According to GGA-PBEsol, Sc₂CrC₂ (C2/m) has a V/N of 13.0 A^3/atom.
According to vdW-DF3-opt2, GeSbF5 (P1) (remark: doubtful: it relaxed to a cell whose proportions differ from the given one's by over 8%) has a V/N of 15.7 A^3/atom.
At the r2SCAN meta-GGA level, HfZr₅In₄ (P4/mmm) shows a V/N of 22.3 A^3/atom.
According to WC, Li3Ba3SbBi2 (P-62m) has a V/N of 32.6 A^3/atom.
At the r2SCAN meta-GGA level, HfRuSi (Pnma) shows a V/N of 15.7 A^3/atom.
According to GGA-PBEsol, ZrTi3Co4Ni4Zn4 (I222) has a V/N of 12.3 A^3/atom.
According to rVV10, NbReS₄ (P1̄) has a V/N of 19.6 A^3/atom.
At the SCAN+rVV10 level, PbCd3SSe3 (Pmm2) shows a V/N of 29.8 A^3/atom.
At the HSE06 hybrid DFT level, V₆Pd₃NiAg₂ (C2/m) shows a V/N of 14.0 A^3/atom.
At the GGA-PBEsol level, La₄Au₆CuAgAl₈ (I4̄2m) shows a V/N of 20.1 A^3/atom.
At the MACE-MPA-0+D3(BJ) (machine-learned potential) level, Si4SOSe6 (Cm) shows a V/N of 26.8 A^3/atom.
At the PET-OMat-S (machine-learned potential) level, SrV₃O₈ (C2/m) shows a V/N of 15.0 A^3/atom.
At the MEAM (force field) level, PdAl (P213) shows a V/N of 13.6 A^3/atom.
At the PBEsol+U level, Be₆NiO₈ (Fm3̄m) shows a V/N of 6.6 A^3/atom.
According to r2SCAN meta-GGA, Pt₅Ni₄ (I4/mmm) has a V/N of 13.4 A^3/atom.
At the r2SCAN meta-GGA level, HfZr5Fe8In2 (C2/m) shows a V/N of 15.3 A^3/atom.
According to GGA-PBEsol, Mg₄ZnHg₃F₈ (R3̄m) has a V/N of 17.3 A^3/atom.
According to PET-OMat-S (machine-learned potential), Ir₄Ni (R3̄m) has a V/N of 13.9 A^3/atom.
According to GGA-PBEsol, MgHgS₂ (Cm) has a V/N of 23.8 A^3/atom.
According to EAM (force field), TaCo₄Al₃ (I4/mmm) has a V/N of 13.6 A^3/atom.
According to PET-OMAD-S (machine-learned potential), PbTe₃ (P4/nmm) has a V/N of 32.2 A^3/atom.
At the DFT-LDA level, Cu₂AgInTiSe₄ (P4̄2m) shows a V/N of 23.7 A^3/atom.
At the r2SCAN meta-GGA level, FeCo₃ (Pm3̄m) shows a V/N of 11.0 A^3/atom.
At the r2SCAN+rVV10 level, Ni6Zn2Ge (P-62m) shows a V/N of 11.2 A^3/atom.
According to MACE-MPA-0 (machine-learned potential), Ni₇Cu₂ (P6̄2m) has a V/N of 11.1 A^3/atom.
At the r2SCAN meta-GGA level, Hf₅BN₄ (I4/m) shows a V/N of 11.9 A^3/atom.
According to GGA-PBEsol, TiV₅S₆ (P3̄1m) has a V/N of 13.1 A^3/atom.
According to GGA-PBEsol, TiPd₇ (I4/mmm) has a V/N of 14.5 A^3/atom.
Measurements on Cs2AgF4 (I4/mmm) find a volume of 21.27 Å³/atom (diffraction). At the PET-MAD-S 1.6 (machine-learned potential) level, Cs2AgF4 (I4/mmm) shows a V/N of 20.7 A^3/atom.
At the GGA-PBEsol level, Mg₃Ir₂PdIn₃ (P6̄2m) shows a V/N of 17.7 A^3/atom.
According to HSE06 hybrid DFT, RbMgIrCl6 (P312) has a V/N of 28.7 A^3/atom.
According to GGA-PBEsol, InGaAl₂P₄ (I4̄2m) has a V/N of 21.5 A^3/atom.